{"compound": "Hf2TaNbS8", "space_group": "P3m1", "method": "r²SCAN+rVV10", "formation enthalpy [eV/atom]": -1.54}
{"compound": "La₆In₃PSe₂", "space_group": "C2/m", "method": "HSE06", "density of states within about 0.4 eV of the Fermi energy [states/eV per atom]": 0.454}
{"compound": "Na₄C₄P₃N", "space_group": "Amm2", "method": "LDA", "remark": "doubtful: it includes the strain energy of another functional's geometry", "relative energy E_rel (reference: Fmm2 ordering) [meV per atom]": -4.388}
{"compound": "TiAsSe₄", "space_group": "P2/m", "method": "rev-vdW-DF2", "formation enthalpy [eV/atom]": -0.57}
{"compound": "NaAg3HfTe4", "space_group": "P-43m", "system": "+2.4% uniaxial strain along [001], other dimensions held", "method": "r2SCAN", "electron effective mass [mₑ]": 0.80}
{"compound": "NaGaSbH", "space_group": "P6₃mc", "method": "r2SCAN", "electron effective mass [mₑ]": 0.31}
{"compound": "Al₃GaN₃P", "space_group": "P1", "method": "r2SCAN", "electron effective mass [mₑ]": 0.26}
{"compound": "orthorhombic GeSe", "system": "biaxial ε_∥ = -3%, (001) plane", "lab value": "unstrained GeSe (Pnma): smallest direct gap 1.15 eV (single crystal, room-temperature absorption)", "method": "PBEsol0", "theoretical lowest direct band-gap energy E_dir [eV]": 2.105}
{"compound": "NbTiSn₂Se₈", "space_group": "C2/m", "method": "OFR2", "density of states within about 0.4 eV of the Fermi energy [states/eV per atom]": 0.421}
{"compound": "Fe₇Pd", "space_group": "I4/mmm", "method": "HSE06", "remark": "doubtful: it relaxed to a cell whose proportions differ from the given one's by over 8%", "volume [Å3/atom]": 13.1}
{"compound": "YRh₂Si₂", "space_group": "I4/mmm", "method": "r2SCAN", "volume [Å3/atom]": 16.3}
{"compound": "Ba₂Cd₄InSi₃", "space_group": "P-4m2", "method": "PBEsol", "formation enthalpy [eV/atom]": -0.27}
{"compound": "CoRhCl₆", "space_group": "R-3", "method": "revTPSS", "density of states within about 0.2 eV of the Fermi energy [states/eV per atom]": 0.804, "spin polarization around the Fermi energy [%]": -28.07, "maximum spin magnetic moment on a single atom [μ_B]": 2.524}
{"compound": "C48H20Cl4", "space_group": "P-1", "method": "PET-MAD-S 1.6+D3(BJ) (machine-learned potential)", "remark": "doubtful: the cell isn't fully relaxed", "lowest zone-center optical phonon frequency (negative if imaginary) [cm⁻¹]": 38.54}
{"compound": "Ti6NbAl5", "space_group": "Cmmm", "method": "r2SCAN", "length of lattice vector a [angstrom]": 4.522, "lattice constant b [angstrom]": 13.63, "unit-cell parameter c [angstrom]": 6.341, "density ρ [g/cm³]": 4.375, "mean nearest-neighbour distance [angstrom]": 2.720, "minimum first-shell distance around Ti [angstrom]": 2.682}
{"compound": "Cd₃Zn₃SeTe₅", "space_group": "P3m1", "method": "LDA", "theoretical energy gap [eV]": 0.31}